Formula, Symmetry, Case, Theory, Remark, Result, expt.
CSi₃, "Pm, #6", -, DFT-PBEsol, -, formation energy per atom 0.27 eV/atom, -
ordered MnTe₀.₇₅Se₀.₂₅, "Pm3̄m, #221", -, SevenNet-l3i5 (machine-learned potential), not the ground state, softest optical mode frequency at q = 0 (negative if unstable) 47.40 cm⁻¹, -
CrFe₂Si (chromium iron silicide), "Fm3̄m, #225", -, DFT-PBEsol, -, ρ_calc 7.548 g/cm³; ⟨d_NN⟩ 2.393 angstrom; lattice parameter a 5.526 angstrom; average Cr-site bond length (8 nearest neighbors) 2.393 angstrom, "a = 5.668 Å (295 K, powder X-ray diffraction)"
Co3O4, Fd-3m, -, PBE+U, not the ground state, maximum spin magnetic moment on a single atom 2.974 Bohr magnetons, "ordered moment = 3.02 μB (normal spinel, for Co)"
ordered In₀.₅Ga₀.₅Se, "Cm, #8", -, rev-vdW-DF2, -, average volume per atom 27.3 Å^3/atom, -
K₂CuClBr₂, "P3m1, #156", -, PET-OMat-S (machine-learned potential), -, formation energy per atom -1.30 eV/atom, -
PtS-type platinum(II) oxide, -, -, SCAN, -, average volume per atom 12.7 Å^3/atom, volume = 12.34 Å³/atom (diffraction)
AsGaN₂, "P3m1, #156", lattice parameters set to InGaN₂ values, DFT-PBEsol, -, ⟨d_NN⟩ 2.001 angstrom; average As-site bond length (4 nearest neighbors) 2.144 angstrom, -